Simulation summary

[DFT (PBE)] KNiP3O9 (R3), -0.75% biaxial strain in the (11-20) plane: volume = 15.0 Å³ per atom [experiment: unstrained KNiP3O9 (R3): volume = 14.58 Å³/atom (diffraction)]
[DFT (PBEsol)] Fe5Ti3 (Im-3m), -3% (001) biaxial strain, out-of-plane dimension fixed: density of states within about 0.2 eV of the Fermi level = 0.620 states/eV per atom, spin polarisation near the Fermi level = 46.30 %, largest spin moment on one atom = 2.292 μB, mean in-plane stress, positive in tension = -17.04 GPa
[DFT (PBE)] Ir4LiO8Sc (F-43m) (remark: doubtful): hole mass (harmonic mean over directions) = 7.090 m_e
[rev-vdW-DF2] PbSnO2 (P21/m): volume = 19.2 Å³ per atom